PET-OMat-S (machine-learned potential) gives CdGa2Se4 [Fmm2] a mean atomic volume of 26.8 Å³ per atom. Experimentally, CdGa2Se4 (I-4) has a volume of 25.28 Å³/atom (diffraction).
GW (G0W0@PBE) predicts that cubic strontium hafnate [No. 221] has a computed VBM–CBM gap of 5.58 eV. When it is measured, the band gap is 6.1 eV (cubic perovskite).
GFN1-xTB (tight binding) predicts that Si$_{3}$Ge$_{5}$ [No. 25] (-0.75% biaxial strain in the (100) plane) has a lowest Γ-point phonon frequency excluding acoustic modes (imaginary reported as negative) of 66.11 cm^-1.
GGA-PBEsol gives VTaS$_{5}$ [No. 107] a ΔH$_{f}$ of -0.41 eV atom⁻¹.
r²SCAN gives PtMoTi$_{2}$Si$_{4}$ [No. 6] (+2% biaxial strain in the (001) plane) an E(ε) − E(0) of 4.601 meV atom⁻¹ and a half-trace of the in-plane stress tensor (compression negative) of 1.198 GPa.
WC predicts that double perovskite barium zinc tungstate has a mean atomic volume of 13.3 Å³ per atom. In experiments on it, the volume is 13.37 Å³/atom (diffraction).
GGA-PBEsol gives HfW$_{2}$Si$_{6}$ [No. 12] (on the lattice of W2MoSi6) a density of electronic states g(E) within roughly 0.2 eV on either side of the Fermi level of 0.203 states/eV per atom.
HSE03 predicts that Ba2SnTiO6 [Fm-3m] has a computed minimum direct energy gap of 4.274 eV.
DFT-LDA predicts that Ruddlesden-Popper MoSr$_{2}$O$_{4}$ (remark: doubtful: it includes the strain energy of another functional's geometry) has a ΔH$_{f}$ of -2.90 eV atom⁻¹.
GGA-PBE predicts that Nb$_{3}$Si [No. 82] has a mean atomic volume of 17.1 Å³ per atom. Experiment gives Nb3Si (Pm-3m) a volume of 18.79 Å³/atom (diffraction).
r²SCAN predicts that 2H-CuAlO2 [P63/mmc] (-1.2% biaxial strain in the (0001) plane) has a computed minimum direct energy gap of 2.790 eV.
PBE+rVV10L predicts that BiSbSe$_{3}$ [No. 8] (remark: doubtful: the gap is so narrow that the bands may be crossed or inverted) has a computed minimum direct energy gap of 0.132 eV.
MACE-MPA-0 (machine-learned potential) predicts that PbGe7 [Pmm2] has a G$_{H}$ of 29.29 GPa and an E$_{VRH}$ of 75.60 GPa.
GGA-PBE gives Si$_{3}$GeSn$_{2}$ [No. 44] (+1% biaxial strain in the (001) plane) (remark: doubtful) a density of electronic states g(E) within roughly 0.2 eV on either side of the Fermi level of 0.084 states/eV per atom.
PET-MAD-S 1.6 (machine-learned potential) gives CsCl-type ruthenium aluminide (-2.4% uniaxial strain along [110]) a lowest Γ-point phonon frequency excluding acoustic modes (imaginary reported as negative) of 307.3 cm^-1.
GW (G0W0@PBE) gives Ga2TeSe [P-6m2] (at 4 GPa) (remark: doubtful: the step to a band edge, which was taken from another method's bands, may not hold here) a computed minimum direct energy gap of 0.901 eV. As measured, GaTe0.5Se0.5 (alloy, monoclinic, C2/m) has a band gap of 1.8 eV (nanostructure, photoluminescence).